Simulation summary

Q: What does vdW-DF3-opt2 give for the La-Ni compound La₃Ni (Pnma)?
A: The formation enthalpy is -0.20 eV per atom.
As measured, it has a formation enthalpy of -52.1 kJ/mol.

Q: What does r2SCANh give for CaWO4 (I41/a)?
A: The formation enthalpy is -2.85 eV per atom.
In experiments on it, the formation enthalpy is -1645.2 kJ/mol (scheelite, 298.15 K).

Q: What does BEEF-vdW give for PbVO3Cl (Pnma)?
A: The atomic volume is 18.2 Å³ per atom.

Task: estimate the PBE+D3 result for RbY(TeO₃)₂ (Pnma).
Answer: cell length a 13.630 Å, cell length b 6.101 Å and lattice constant c 8.643 Å
Experiment gives it a = 13.728, b = 6.041, c = 8.632 Å (298 K, diffraction, on the paper's own axes).

Task: estimate the BEEF-vdW result for L12 FeNi₃.
Answer: μ_spin(Fe) 3.00 μ_B and μ_spin(Ni) 0.71 μ_B
In the lab, FeNi3 (Pm-3m) shows an ordered moment of 2.99 μB (Cu3Au type, for Fe, ordered state) and an ordered moment of 0.62 μB (Cu3Au type (L1_2), for Ni, 298 K, neutron diffraction and magnetization).

Q: What does vdW-DF2 give for LiV₃O₈ (lithium trivanadate) (P2₁/m) (remark: without LO-TO splitting)?
A: The top zone-centre optical mode is 990 cm⁻¹.

Task: estimate the OFR2 result for Th7Rh3 (P63mc).
Answer: net magnetic moment μ 0.00 Bohr magnetons per atom

Task: estimate the DFT (LDA) result for grossular garnet Ca₃Al₂Si₃O₁₂.
Answer: electronic dielectric constant 3.27